Simulation summary

TaWCo₆ [P4/mmm, No. 123] (+0.8% equibiaxial strain in (001)) was studied in r²SCAN, where its strain normal to the (001) plane equals -0.749 %.
Within HSE06, wurtzite ZnTe [P63mc] (at 6 GPa) is found to have a theoretical band gap of 2.61 eV. In the lab, ZnTe (P63mc) shows a band gap of 2.3 eV (nanostructure, micro-photoluminescence of single nanowires at room temperature).
Within LDA, SnGeS2Se2 [Pm] is found to have a lowest optical phonon at the zone centre (negative if imaginary) of 76.03 cm⁻¹.
CuCr₂S₂Te₂ [Cm, No. 8] (-1.5% equibiaxial strain in (100)) was studied in PBEsol, where its lattice constant a equals 12.66 Å, its lattice constant b equals 7.157 Å, its lattice constant c equals 7.258 Å, its density equals 5.955 g/cm³, its mean distance to the nearest neighbour equals 2.344 Å and its shortest distance from Cu to its first shell of neighbours equals 2.165 Å.
Within PBEsol, ZrTiO4 [I-4m2] is found to have a volume of 12.8 Å³/atom.
Within optB88-vdW, MgZnV2F10 [C2] is found to have a formation energy of -3.13 eV/atom.
Within PBE, WC [Fm-3m] (-1.5% biaxial strain in the (110) plane) is found to have a volume of 10.2 Å³/atom. As measured, unstrained WC (P-6m2) has a volume of 10.32 Å³/atom (diffraction).
Sn3GeSe4 [I4/mmm] was studied in HSE06 (remark: doubtful: it includes the strain energy of another functional's geometry), where its energy relative to the P4/mmm order equals -2.728 meV/atom.
rock-salt VN [Fm3̄m, No. 225] was studied in PBEsol, where its elastic constant C44 equals 129.4 GPa, its Poisson's ratio (Hill average) equals 0.286, its longitudinal speed of sound in a polycrystal equals 9.504 km/s, its transverse speed of sound in a polycrystal equals 5.205 km/s and its elastic Debye temperature equals 845.9 K. Experiment gives it a Debye temperature of 527 K (NaCl type, 298 K, diffraction, X-ray Debye-Waller factors). Experiment gives VN (Fm-3m) a C44 of 133 GPa (film, line-focus acoustic microscopy) and a Poisson's ratio of 0.256 (film, VRH average of measured elastic constants).
Ba₃Al₂Si₂ [Immm, No. 71] (-3% equibiaxial strain in (100)) was studied in PET-OMAD-S (machine-learned potential), where its energy relative to the unstrained cell equals 13.11 meV/atom and its mean in-plane stress, positive in tension equals -2.381 GPa.
Within MACE-MPA-0 (machine-learned potential), RhCu₂Al₃ [Fmm2, No. 42] (remark: without LO-TO splitting) is found to have a highest zone-center phonon of 369 cm-1.
In2BAlN4 [I-4] (+1% biaxial strain in the (001) plane) was studied in PET-MAD-S 1.6 (machine-learned potential), where its energy relative to the unstrained cell equals 1.694 meV/atom and its mean in-plane stress, positive in tension equals 2.409 GPa.